First-principles data

Calculations on a random substitutional alloy of CdSn0.25Ge0.75As2 (I-42d) with DFT-HSE06 yield a theoretical bandgap energy of 0.42 eV. Calculations on Pu2CrK2Se6 (C2/m) with DFT-HSE06 yield a theoretical bandgap energy of 0.82 eV. With DFT-HSE06, we obtain for RbCu4F8 (C2/m) a theoretical bandgap energy of 0.18 eV. Calculations on Ba5Si2Sb (I4/mcm) with DFT-HSE06 yield a theoretical bandgap energy of 0.00 eV. Calculations on Th2Se5 (Pbcn) (on the r2SCAN structure) with G0W0 from r²SCAN yield a theoretical bandgap energy of 1.46 eV. With DFT-HSE06, we obtain for Fe2ZnCsCl8 (C2/m) a theoretical bandgap energy of 0.39 eV. Calculations on RhCoF6 (P-1) with DFT-HSE06 yield a theoretical bandgap energy of 1.10 eV. Calculations on CsCaFe2Cl8 (C2/m) with DFT-HSE06 yield a theoretical bandgap energy of 0.25 eV. Calculations on Li7RhO6 (R3) with DFT-HSE06 yield a theoretical bandgap energy of 0.99 eV. With GW (G0W0 from r²SCAN), we obtain for As2Te2S (P-1) a theoretical bandgap energy of 0.88 eV. Calculations on 2-MnP4 (P-1) (on the r2SCAN structure) with G0W0 from HSE06 yield a theoretical bandgap energy of 1.11 eV. Experimentally, MnP4 (monoclinic 8-layer (8L), C2/c) has a band gap of 0.28 eV (single crystal, thermal gap, twice the resistivity activation energy, resistivity vs temperature). With GW (G0W0 from r²SCAN), we obtain for CuAu-ordered CuInS2 (P-4m2) a theoretical bandgap energy of 0.94 eV. In the lab, CuInS2 (I-42d) shows a band gap of 1.5 eV (optical absorption and thermoreflectance). Calculations on MgCr2O2(PO4)2 (Fddd) with DFT-HSE06 yield a theoretical bandgap energy of 0.75 eV. With G0W0 from r²SCAN, plus r²SCAN's shift by spin-orbit coupling, we obtain for ZrCuCsS3 (Cmcm) (on the r2SCAN structure) a theoretical bandgap energy of 1.73 eV. In experiments on ZrCuCsS3 (Cmcm), the band gap is 1.42 eV (diffuse reflectance). With G0W0 from r²SCAN, plus r²SCAN's shift by spin-orbit coupling, we obtain for VInO4-III (on the r2SCAN structure) a theoretical bandgap energy of 5.18 eV. Calculations on VCsS3 (P-1) with DFT-HSE06 yield a theoretical bandgap energy of 1.59 eV. With DFT-HSE06, we obtain for Li3Cr2HfS6 (C2/m) a theoretical bandgap energy of 0.57 eV. With GW (G0W0 from r²SCAN), we obtain for ThRb2F6 (P-62m) a theoretical bandgap energy of 10.74 eV. With G0W0 from PBE, we obtain for iridarsenite (IrAs2) (P21/c) (on the r2SCAN structure) a theoretical bandgap energy of 1.08 eV. As measured, it has an optical gap of 1.0 eV (arsenopyrite type, powder, 298 K, approximate value, diffuse reflectance). Calculations on a random substitutional alloy of CdSn0.9Si0.1As2 (I-42d) with DFT-HSE06 yield a theoretical bandgap energy of 0.37 eV. Calculations on CsRbBiF6 (P-31c) with DFT-r2SCAN yield a theoretical bandgap energy of 0.67 eV. Calculations on CoBaF4 (I4/mcm) with DFT-HSE06 yield a theoretical bandgap energy of 4.79 eV. Calculations on CrON (C2/m) with DFT-HSE06 yield a theoretical bandgap energy of 1.23 eV. With DFT-HSE06, we obtain for Zr6NiBr15 (Im-3m) a theoretical bandgap energy of 0.26 eV.